- MgLiFrTe2 [I-4m2]: GGA-PBEsol C13 12.49 GPa, C33 28.27 GPa, C44 12.41 GPa, Poisson's ratio (Voigt–Reuss–Hill average) 0.236, longitudinal sound velocity v_l (polycrystalline) 2.693 km/s, v_t (polycrystal) 1.583 km/s
- AlWV [P3m1]: GGA-PBEsol C13 106.8 GPa, C33 403.5 GPa, C44 77.19 GPa, Poisson's ratio (Voigt–Reuss–Hill average) 0.310, longitudinal sound velocity v_l (polycrystalline) 5.730 km/s, v_t (polycrystal) 3.008 km/s
- Ga2Fe4Mn2C [P4/mmm]: HSE C13 68.71 GPa, C33 157.8 GPa, C44 48.03 GPa, maximum local spin moment 3.554 μB, Poisson's ratio (Voigt–Reuss–Hill average) 0.258
- RhCaN [P4/mmm]: GGA-PBEsol C13 54.76 GPa, C33 662.1 GPa, C44 36.15 GPa, Poisson's ratio (Voigt–Reuss–Hill average) 0.303
- Mn3LaGe2 [P63/mmc]: GGA-PBEsol C13 64.65 GPa, C33 179.3 GPa, C44 68.93 GPa, maximum local spin moment 1.998 μB, Poisson's ratio (Voigt–Reuss–Hill average) 0.318, longitudinal sound velocity v_l (polycrystalline) 4.973 km/s
- Cd5SSe4 [I-4]: GGA-PBEsol C13 47.82 GPa, C33 65.81 GPa, C44 23.16 GPa, Poisson's ratio (Voigt–Reuss–Hill average) 0.366, longitudinal sound velocity v_l (polycrystalline) 3.686 km/s, v_t (polycrystal) 1.695 km/s
- MnPd2Au [P4/mmm]: r²SCAN C13 140.5 GPa, C33 207.6 GPa, C44 85.99 GPa, maximum local spin moment 4.317 μB, Poisson's ratio (Voigt–Reuss–Hill average) 0.334
- CuNiF6 [R-3]: GGA-PBEsol C13 43.55 GPa, C33 125.6 GPa, C44 45.52 GPa, maximum local spin moment 0.767 μB, Poisson's ratio (Voigt–Reuss–Hill average) 0.203, longitudinal sound velocity v_l (polycrystalline) 4.533 km/s
- CuInCl4 [I-4]: GGA-PBEsol C13 6.58 GPa, C33 16.85 GPa, C44 7.52 GPa
- MoGeO2 [R-3m]: GGA-PBEsol C13 46.28 GPa, C33 408.9 GPa, C44 48.21 GPa, Poisson's ratio (Voigt–Reuss–Hill average) 0.279, longitudinal sound velocity v_l (polycrystalline) 6.155 km/s, v_t (polycrystal) 3.410 km/s
- ZnSc2Mg [P4mm]: GGA-PBEsol C13 43.89 GPa, C33 96.64 GPa, C44 58.89 GPa, Poisson's ratio (Voigt–Reuss–Hill average) 0.237, longitudinal sound velocity v_l (polycrystalline) 5.438 km/s, v_t (polycrystal) 3.193 km/s
- RuRb2Cl5Br [I4mm]: GGA-PBEsol C13 10.75 GPa, C33 19.94 GPa, C44 8.87 GPa, maximum local spin moment 1.306 μB, Poisson's ratio (Voigt–Reuss–Hill average) 0.285, longitudinal sound velocity v_l (polycrystalline) 2.549 km/s
- Ni4Pt3Fe6Mn [P4mm]: GGA-PBEsol C13 164.3 GPa, C33 301.8 GPa, C44 128.9 GPa, maximum local spin moment 3.229 μB, Poisson's ratio (Voigt–Reuss–Hill average) 0.291
- Co5Ag2Cu [P3m1]: GGA-PBEsol C13 101.7 GPa, C33 300.6 GPa, C44 51.54 GPa, maximum local spin moment 1.748 μB, Poisson's ratio (Voigt–Reuss–Hill average) 0.335
- Mg2CaS3 [P-3m1]: N12 C13 41.48 GPa, C33 139.1 GPa, C44 49.50 GPa, Poisson's ratio (Voigt–Reuss–Hill average) 0.233, longitudinal sound velocity v_l (polycrystalline) 7.029 km/s, v_t (polycrystal) 4.148 km/s
- Fe2Na2OSe2 [I4/mmm]: GGA-PBEsol C13 21.93 GPa, C33 72.08 GPa, C44 19.39 GPa, maximum local spin moment 3.125 μB, Poisson's ratio (Voigt–Reuss–Hill average) 0.258, longitudinal sound velocity v_l (polycrystalline) 4.240 km/s [experiment: ordered moment = 3 μB (powder, for Fe, 57Fe Mössbauer hyperfine field extrapolated to 0 K)]
- SnCs2Cl3Br [I4mm]: GGA-PBEsol C13 8.17 GPa, C33 31.78 GPa, C44 3.74 GPa, Poisson's ratio (Voigt–Reuss–Hill average) 0.325, longitudinal sound velocity v_l (polycrystalline) 2.740 km/s, v_t (polycrystal) 1.394 km/s
- PtRhRu2 [P4mm]: GGA-PBEsol C13 218.7 GPa, C33 503.8 GPa, C44 200.6 GPa, Poisson's ratio (Voigt–Reuss–Hill average) 0.260, longitudinal sound velocity v_l (polycrystalline) 6.094 km/s, v_t (polycrystal) 3.469 km/s
- CoFeTi2Sb2 [R3m]: GGA-PBEsol C13 116.2 GPa, C33 214.5 GPa, C44 72.04 GPa, maximum local spin moment 0.751 μB, Poisson's ratio (Voigt–Reuss–Hill average) 0.322, longitudinal sound velocity v_l (polycrystalline) 5.510 km/s
- LuMnRuSi2 [I-4m2]: r²SCAN C13 98.91 GPa, C33 263.7 GPa, C44 94.95 GPa, maximum local spin moment 3.038 μB, Poisson's ratio (Voigt–Reuss–Hill average) 0.261, longitudinal sound velocity v_l (polycrystalline) 5.707 km/s
- Hf3S5Te [P31m]: rVV10 C13 9.05 GPa, C33 33.99 GPa, C44 8.41 GPa, Poisson's ratio (Voigt–Reuss–Hill average) 0.232
- Fe5Si [P-3m1]: GGA-PBEsol C13 133.8 GPa, C33 438.3 GPa, C44 84.53 GPa, maximum local spin moment 2.376 μB, Poisson's ratio (Voigt–Reuss–Hill average) 0.312, longitudinal sound velocity v_l (polycrystalline) 6.772 km/s
- LiTlZnSe2 [P3m1]: LDA C13 29.39 GPa, C33 65.97 GPa, C44 26.06 GPa, Poisson's ratio (Voigt–Reuss–Hill average) 0.293
- Zn2Cd5Se7 [R3m]: GGA-PBEsol C13 38.39 GPa, C33 93.88 GPa, C44 15.28 GPa, Poisson's ratio (Voigt–Reuss–Hill average) 0.354